Q: What does DFT (r2SCAN) give for LuSb2O4Cl [P4/mmm] (+0.8% biaxial strain in the (100) plane)?
A: The static dielectric constant is 38.7.

Task: estimate the DFT (PBEsol) result for Pb4GeTe5 [Immm] (remark: without LO-TO splitting).
Answer: highest zone-center phonon frequency 126 cm⁻¹

Task: estimate the DFT (r2SCAN) result for Fe3In [Pm-3m].
Answer: net magnetic moment 1.92 μB per atom

Task: estimate the DFT (r2SCAN) result for Pd2AgZn [Fm-3m, no. 225] (at 12 GPa).
Answer: density of states within about 0.2 eV of the Fermi level 0.164 states/eV per atom and mean Fermi velocity 10.57 10⁵ m/s

Task: estimate the TPSS result for Hf2WPd [P4/mmm] (+4.5% uniaxial strain along [110], other dimensions held).
Answer: density of states within about 0.2 eV of the Fermi level 0.747 states/eV per atom and mean Fermi velocity 4.010 10⁵ m/s

Task: estimate the MGGAC result for Li2BaHfO4 [I-42m, no. 121].
Answer: hole mass (harmonic mean over directions) 1.513 m_e

Q: What does PET-OMat-S (machine-learned potential) give for AgSiP [R3m, no. 160]?
A: The volume is 21.0 Å³ per atom.

Experimentally, Bi2Rh (P21/c) has a volume of 24.14 Å³/atom (diffraction).
Q: What does DFT (r2SCAN) give for Bi2Rh [C2/m, no. 12]?
A: The volume is 24.9 Å³ per atom.

Q: What does DFT (r2SCAN) give for MgIn2O4 [P21/m]?
A: The calculated band gap is 2.02 eV.

Task: estimate the PBEsol+SOC result for CsNdS2 [P63/mmc, no. 194].
Answer: net magnetic moment 0.74 μB per atom

Q: What does hybrid DFT (HSE06) give for Mg2SnGeAs4 [I-4, no. 82]?
A: The lattice constant a is 6.026 Å, the lattice constant c is 11.54 Å, the density is 4.278 g/cm³ and the mean distance to the nearest neighbour is 2.507 Å.

Q: What does r2SCAN+D4 give for Ca2SF2 [P-3m1, no. 164] (+1.5% shear strain between [0001] and [1-100])?
A: The lowest optical phonon at the zone centre (negative if imaginary) is 157.3 cm⁻¹, the mean electronic relative permittivity is 3.181 and the long-wavelength refractive index (mean over directions) is 1.784.

Q: What does DFT (PBEsol) give for SrBa [Pm-3m]?
A: The calculated band gap is 0.00 eV.

Task: estimate the AFQMC result for cubic calcium metagermanate perovskite.
Answer: cohesive energy 5.293 eV/atom

Q: What does PBEsol+DMFT give for ScTiB4 [Immm, no. 71]?
A: The calculated band gap is 0.00 eV.

Q: What does DFT (r2SCAN) give for ScHfZr3 [Cm, no. 8]?
A: The volume is 23.2 Å³ per atom.

Q: What does DFT (PBEsol) give for Hf2Pd3Ag [P4mm, no. 99] (-0.5% uniaxial strain along [001]) (remark: without LO-TO splitting)?
A: The highest zone-center phonon frequency is 190 cm⁻¹.

Q: What does DFT (PBEsol) give for L12 VRh3?
A: The density of states within about 0.4 eV of the Fermi level is 0.732 states/eV per atom and the highest zone-centre vibration of the computed cell is 291.6 cm⁻¹.

Task: estimate the WC result for KLiMgTe2 [P3m1, no. 156].
Answer: calculated band gap 1.73 eV

Task: estimate the hybrid DFT (HSE06) result for MoIr2Zn [P4/mmm, no. 123].
Answer: calculated band gap 0.00 eV

Q: What does r2SCAN+D3(BJ) give for Ta2Se [P4/nmm, no. 129]?
A: The lowest optical phonon at the zone centre (negative if imaginary) is 43.98 cm⁻¹.

Task: estimate the DFT (PBEsol) result for K5AuP2 [R-3m, no. 166].
Answer: lowest optical phonon at the zone centre (negative if imaginary) 50.94 cm⁻¹

Task: estimate the DFT (PBEsol) result for HfPdCuIn [F-43m, no. 216].
Answer: lowest optical phonon at the zone centre (negative if imaginary) 114.5 cm⁻¹

Task: estimate the GLLB-SC result for wolframite-type scandium tantalate [P2/c, no. 13] (+1.5% biaxial strain in the (010) plane).
Answer: calculated band gap 6.70 eV

Task: estimate the rVV10 result for C6Br4O6Ru2 [C2/m, no. 12] (at 1 GPa).
Answer: lowest optical phonon at the zone centre (negative if imaginary) 32.04 cm⁻¹

Task: estimate the DFT (PBEsol) result for Ba2N2H [C2/c, no. 15].
Answer: formation energy -0.66 eV per atom

Task: estimate the SOGGA result for Mg2ZnCdSe4 [Cm, no. 8] (+1% biaxial strain in the (010) plane).
Answer: energy relative to the unstrained cell 1.230 meV/atom and mean in-plane stress, positive in tension 0.844 GPa

Task: estimate the DFT (PBEsol) result for Sc2RuGa [P4/mmm, no. 123] (at 1.5 GPa).
Answer: lowest optical phonon at the zone centre (negative if imaginary) 134.9 cm⁻¹

Task: estimate the BLYP result for Hf2AlN [R-3m, no. 166].
Answer: formation energy -1.00 eV per atom

Q: What does r2SCAN+rVV10 give for BaCa2LaNi [P4/mmm, no. 123]?
A: The density of states within about 0.2 eV of the Fermi level is 0.851 states/eV per atom.

Q: What does DFT (r2SCAN) give for Y6Ge3SeS2 [C2/m]?
A: The density of states within about 0.4 eV of the Fermi level is 0.228 states/eV per atom, the highest zone-centre vibration of the computed cell is 232.3 cm⁻¹ and the energy of mixing from Y2GeSe and Y2GeS in the R-3m structure is 3.753 meV/atom.

Q: What does BEEF-vdW give for LiIn2AsTe2 [I-4m2, no. 119]?
A: The mean electron effective mass is 0.07 electron masses.